Calculated properties

| Compound | Space group | System | Theory | Remark | Highest Γ-point phonon frequency [cm⁻¹] | observed |
|---|---|---|---|---|---|---|
| orthorhombic Cd4HgS4Te | Imm2 | (001) plane strained biaxially by +1% | r²SCAN | without LO-TO splitting | 267 | - |
| cubic W | Pm-3n | (110) plane strained biaxially by -2.4% | r²SCAN | without LO-TO splitting | 275 | - |
| triclinic In5GaAs3PSb2 | P1 | (010) plane strained biaxially by -2.4% | PET-MAD-S 1.6 (machine-learned potential) | without LO-TO splitting | 311 | - |
| tetragonal Na2AuH5 | I4mm | - | r²SCAN | without LO-TO splitting | 2084 | - |
| rhombohedral Mo2GaC | R3m | - | r²SCAN | without LO-TO splitting | 644 | - |
| tetragonal Ga2S3 | I41md | - | r²SCAN | without LO-TO splitting | 405 | Ga2S3 (Cc): highest zone-centre phonon = 411 cm⁻¹ (powder, infrared spectroscopy) |
| rhombohedral Hg2Zn3STe4 | R3m | - | PBEsol | without LO-TO splitting | 300 | - |
| orthorhombic TiCuZnSn | Pmmm | - | vdW-DF-C09 | without LO-TO splitting | 290 | - |
| orthorhombic NbWAl | Imma | - | HSE06 | without LO-TO splitting | 533 | - |
| tetragonal MgVGe | P4/nmm | under 4 GPa | HSEsol | without LO-TO splitting | 322 | - |
| BaMnP | P4/nmm | - | HSE06 | doubtful: it relaxed to a cell whose proportions differ from the given one's by over 8%; without LO-TO splitting | 259 | - |
| rhombohedral Nb2Mn3Sn | R-3m | - | HSE06 | doubtful; without LO-TO splitting | 371 | - |
| monoclinic TlNbO4 | P2/c | - | vdW-DF2 | without LO-TO splitting | 704 | - |
| tetragonal MgZr2Rh | P4mm | +1.5% [110] uniaxial strain, lateral dimensions fixed | PET-OMAD-S (machine-learned potential) | without LO-TO splitting | 300 | - |
| cubic Ni7Zn | Fm-3m | - | HSE06 | without LO-TO splitting | 281 | - |
| trigonal Bi4As2S3 | P-3m1 | - | LDA | without LO-TO splitting | 240 | - |